First-principles data

crystal  symmetry  case  functional  remark  result  measured
SrPdP  I41md  -1.5% uniaxial strain along [100]  MACE-MPA-0 (machine-learned potential)  without LO-TO splitting  highest zone-center phonon frequency 251 cm⁻¹  -
FeHgZr$_{2}$  #123  -  DFT-PBEsol  -  bulk modulus 124 GPa  -
GeSiTa$_{2}$Ti$_{2}$  #99  +1.5% shear strain between [110] and [001]  DFT-PBEsol  -  density of states within about 0.2 eV of the Fermi level 0.559 states/eV per atom; energy relative to the unstrained cell 0.887 meV/atom; shear stress 1.233 GPa  -
GeSSeSn  #59  -  DFT-PBEsol  without LO-TO splitting  highest zone-center phonon frequency 183 cm⁻¹  -
Au$_{3}$Fe  #59  -  DFT-r2SCAN  -  net magnetic moment 0.87 μB per atom  Au3Fe (alloy, Fm-3m): saturation moment per atom = 0.725 μB
gamma'-molybdenum monocarbide  -  at 8 GPa  DFT-r2SCAN  -  density of states within about 0.2 eV of the Fermi level 0.328 states/eV per atom  -
Cd$_{3}$Mg$_{2}$S$_{3}$Se$_{2}$  #160  +3% biaxial strain in the (0001) plane  HSE03  -  calculated band gap 1.78 eV  -
As$_{3}$GaIn$_{4}$P$_{2}$  #44  +3% biaxial strain in the (001) plane  SevenNet-l3i5+D3(BJ) (machine-learned potential)  -  volume 26.9 Å³ per atom  -